Simulation summary

r2SCAN predicts that monoclinic rubidium cobalt sulfide (Rb5Co2S6) (C2/m, No. 12) has a volume per atom of 32.3 Å³ per atom.
PBE predicts that tetragonal Ni-Rh compound NiRh (I41/amd, No. 141) has a volume per atom of 12.5 Å³ per atom.
r2SCAN+rVV10 gives NaSrTiRuO6 (C2/m) a volume per atom of 11.5 Å³ per atom.
r2SCAN gives tetragonal K2 O4 Sr1 (I-42d, No. 122) a volume per atom of 18.1 Å³ per atom.
r2SCAN+rVV10 gives LaCl3 (P63/mmc) a volume per atom of 32.5 Å³ per atom.
r2SCAN+rVV10 predicts that trigonal platinum rhodium telluride (Pt3RhTe5) (P-3m1, No. 164) has a volume per atom of 23.3 Å³ per atom.
r2SCAN predicts that tetragonal K-Au-Al compound KAu2Al2 (I4/mmm, No. 139) (NSP calculation) has a volume per atom of 22.0 Å³ per atom.
HSEsol predicts that orthorhombic rubidium titanium selenide (Rb2TiSe3) (Cmcm, No. 63) has a volume per atom of 31.3 Å³ per atom.
r2SCAN gives hexagonal Li-Gd-In-Sn compound Li2Gd2InSn (P-6m2, No. 187) a volume per atom of 24.2 Å³ per atom.
As measured, PtIn2 (Fm-3m) has a volume of 21.48 Å³/atom (diffraction). r2SCAN predicts that cubic Pt-In compound PtIn2 (Fm-3m, No. 225) (NSP calculation) has a volume per atom of 21.9 Å³ per atom.
r2SCAN gives tetragonal cesium calcium fluoride (Cs2CaF4) (I4/mmm, No. 139) a volume per atom of 21.4 Å³ per atom.
r2SCAN predicts that trigonal copper palladium bromide (Cu2PdBr6) (P-3, No. 147) has a volume per atom of 27.2 Å³ per atom.